Calculated properties

DFT (PBE) gives a gallium atom occupying an aluminum lattice site (GaAl) in Zr2AlN MAX phase (1-in-8 replacement) a DOS near EF (about ±0.4 eV) of 0.378 states/eV per atom.
DFT (PBEsol) gives Ba2ZrTiO6 (Fm-3m) a static εr of 106.5.
DFT-LDA gives an antimony atom occupying a tungsten lattice site (SbW) in WMo3Se2Te6 (No. 156) (1-in-4 replacement) (remark: doubtful) a net spin magnetic moment per cell of 0.998 μ_B.
DFT (PBE) gives Ti3MoN2 (No. 44) a length of lattice vector a of 4.168 angstrom, a cell length b of 4.192 angstrom, a lattice constant c of 8.632 angstrom, a D_calc of 5.892 g/cm^3, a mean NN distance of 2.029 angstrom and a minimum distance between any two atoms of 1.988 angstrom.
PW91 gives the (11-20) face of AlBN2 (No. 156) (d_slab = 7.1 Å) an E_vac − E_VBM of 5.01 eV.
LAK gives Na3Ag5Se4 (P-43m) a heat of formation of -0.59 eV/atom.
As measured, undoped AgAlO2 (3-layer polytype, R-3m) has a band gap of 3.2 eV (powder, diffuse reflectance). r2SCAN meta-GGA gives a neutral O vacancy in delafossite AgAlO2 (R-3m) (28-atom cell) a calculated largest eigenvalue gap in the neighborhood of the Fermi level of 1.136 eV and a calculated energy gap between occupied and unoccupied states of 1.136 eV.
DFT (PBEsol) predicts that the (010) face of rubidium aluminate (RbAlO2) (No. 33) (d_slab = 11.9 Å) has an EA of 1.77 eV.
RPBE gives the (0001) face of hexagonal Ti3Sn (d_slab = 7.0 Å) a DOS near EF (about ±0.2 eV) of 1.946 states/eV per atom.
DFT (PBEsol) gives the (100) surface of MnFeCo (Fmm2) (4.1 Å film) (remark: doubtful) a γ_surf of 2.75 J m-2.
DFT (PBEsol) gives a cadmium atom occupying a gallium lattice site (CdGa) (site 2 of 3) in In2Ga3AlN6 (No. 156) (16.7% Cd substitution) a length of lattice vector a of 3.291 angstrom, a lattice constant c of 16.48 angstrom, an average distance from the impurity site to the 4 nearest atoms of 2.191 angstrom and a ΔV/V (per-atom volumes) of 2.748 %.
optB88-vdW gives a neutral interstitial copper atom (Cu_i) in Cd3SeTe2 (No. 5) (24 atoms per supercell, pure elements as reference) (remark: doubtful: it includes the strain energy of another functional's geometry) an E_f of 0.95 eV.
DFT (PBE) gives a neutral interstitial hydrogen atom (H_i) in HfZrN2 (No. 187) (36 atoms per supercell, pure elements as reference) (remark: doubtful: it includes the strain energy of another functional's geometry) an E_f of 0.73 eV.
DFT (PBE) predicts that the (110) face of Al2Cu (No. 71) (d_slab = 11.3 Å) has a γ_surf of 0.71 J m-2.
PET-OMAD-S (machine-learned potential) gives Sn2Si2Ge3C (No. 160) (remark: doubtful: the cell and its end members may not have kept one structure) a ΔE_mix vs. R3m SnSiGe2 and R3m SnSiC2 of 102.0 meV per atom.
r2SCAN meta-GGA predicts that the (010) face of InAl2AsSb2 (No. 8) (d_slab = 4.4 Å) has a mean NN distance of 2.519 angstrom, a separation of the film's two opposite outermost atomic planes of 2.949 angstrom and a minimum distance between any two atoms of 2.389 angstrom.
DFT (PBEsol) predicts that C1b NiMnSb (remark: doubtful: the average over energy may be far from the value at the Fermi level itself, and can even change the other way) has a DOS spin polarization near EF of 94.96 %.
DFT (PBE) predicts that the (110) surface of Al2PAs (Pmn21) (13.6 Å film) (remark: doubtful: it includes the strain energy of another functional's geometry) has a γ_surf of 0.75 J m-2.
DFT-LDA gives a silicon atom occupying a boron lattice site (SiB) in Al5BN6 (No. 146) (1-in-4 replacement) (remark: doubtful: it includes the strain energy of another functional's geometry) a substitution energy of 1.48 eV.
DFT (PBE) predicts that neutral interstitial sodium (Na_i) in KNa4Cl5 (No. 12) (30 atoms per supercell, pure elements as reference) (remark: doubtful: it relaxed to a cell whose proportions differ from the given one's by over 8%) has an E_f of 2.30 eV.
DFT (PBEsol) predicts that the (010) face of chromium(II) fluoride (CrF2) (No. 14) (d_slab = 9.3 Å) has a net spin moment of 1.33 μB per atom.
DFT (PBEsol) gives the (11-20) face of MgZnO2 (No. 156) (d_slab = 9.8 Å) an E_vac − E_VBM of 5.76 eV.
r2SCAN meta-GGA gives the (100) face of dimanganese antimonide (Mn2Sb) (No. 129) (d_slab = 9.7 Å) (remark: not the ground state; doubtful: the cells may differ in a second way, such as a distortion that only some of them made, so their differences needn't come from the stated change) a net spin moment of 2.24 μB per atom.
WC predicts that Pd2SiGe (No. 26) has a DOS near EF (about ±0.4 eV) of 0.271 states/eV per atom and a ΔE_mix vs. Pnma PdGe and Pnma PdSi of 14.39 meV per atom.
HSE06@PBE gives GaAl5PAs5 (No. 6) a calculated energy band gap of 1.99 eV.
DFT (PBEsol) gives the (11-20) surface of InGaAsBi (R3m) (8.8 Å film) an EA of 3.88 eV.
r2SCAN meta-GGA predicts that the (100) face of Ag2HgSiTe4 (No. 121) (d_slab = 12.6 Å) has a γ_surf of 0.35 J m-2.
DFT (PBE) predicts that the (11-20) face of Cd2AsCl (No. 156) (d_slab = 4.5 Å) has a calculated direct band gap of 2.058 eV.
DFT (PBE) gives a zinc atom occupying an indium lattice site (ZnIn) in ScInN2 (No. 166) (1-in-8 replacement) a length of lattice vector a of 3.256 angstrom, a lattice constant c of 31.65 angstrom, an average distance from the impurity site to the 6 nearest atoms of 2.322 angstrom and a ΔV/V (per-atom volumes) of -1.104 %.
PET-OMat-S (machine-learned potential) predicts that a zinc atom occupying an iron lattice site (Zn_Fe) in full-Heusler VFe2Al (1-in-16 replacement) has a substitution energy of 1.42 eV.
r2SCAN meta-GGA predicts that the (110) surface of InGaP2 (Pmn21) (3.6 Å film) has an EA of 4.36 eV.
RPBE gives a boron atom occupying a carbon lattice site (BC) (site 1 of 7) in 21R-silicon carbide (No. 160) (4.76% B substitution) (remark: doubtful) a net spin magnetic moment per cell of 0.175 μ_B and a largest atomic spin magnetic moment of 0.037 μ_B.